Simulation summary

orthorhombic NbO$_7$Y$_3$ (space group Pnma, #62) by DFT (r2SCAN) (remark: without LO-TO splitting) → highest zone-center phonon 900 cm-1
cubic AuCuSb (space group P2$_1$3, #198) by DFT (PBEsol) → density of states within about 0.4 eV of the Fermi level 0.413 states/eV per atom
orthorhombic B$_4$Rh$_2$Ta (space group Immm, #71) by r2SCAN-L → density of states within about 0.2 eV of the Fermi level 0.226 states/eV per atom
hexagonal GeMn (space group P6/mmm, #191), ↑↓↑↓ spin stacking of (0001) planes by AM05 → density of states within about 0.4 eV of the Fermi level 0.923 states/eV per atom, largest spin moment on one atom 1.930 μB [expt.: GeMn (B20 cubic, P213): ordered moment = 1.83 μB (for Mn, 10 K, neutron powder diffraction)]